{"formula": "Co2Pd6Ni", "sg": "Fmmm", "xc": "HSE06", "calculated band gap [eV]": 0.0}
{"formula": "RhNi4 intermetallic", "sg": "I4/mmm", "case": "(1 1 0) slab, d_slab = 7.2 Å", "xc": "HSE06", "calculated band gap [eV]": 0.0}
{"formula": "Ba6Mg5Ag intermetallic", "sg": "Cmmm", "case": "(0 1 0) slab, d_slab = 9.0 Å", "xc": "HISS", "calculated band gap [eV]": 0.0}
{"formula": "Sc3RhGa2", "sg": "P4/mmm", "case": "(110) surface, 9.3 Å film", "xc": "HSE06", "calculated band gap [eV]": 0.0}
{"formula": "niobium selenide (Nb5Se4)", "sg": "I4/m", "case": "(1 1 0) slab, d_slab = 20.9 Å", "experimental value": "bulk Nb5Se4 (I4/m): band gap = 0 eV (a metal, no gap)", "xc": "HSE06", "calculated band gap [eV]": 0.0}
{"formula": "CaPdIn2", "sg": "Cmcm", "xc": "HSE06", "calculated band gap [eV]": 0.0}
{"formula": "(0 1 0)-oriented Sc3NO3 surface", "sg": "P21/m", "case": "d_slab = 7.8 Å", "xc": "HSE06", "calculated band gap [eV]": 2.7}
{"formula": "Ni2AgCuAl6 intermetallic", "sg": "P3m1", "case": "(11-20) slab, d_slab = 4.1 Å", "xc": "r2SCAN", "calculated band gap [eV]": 0.0}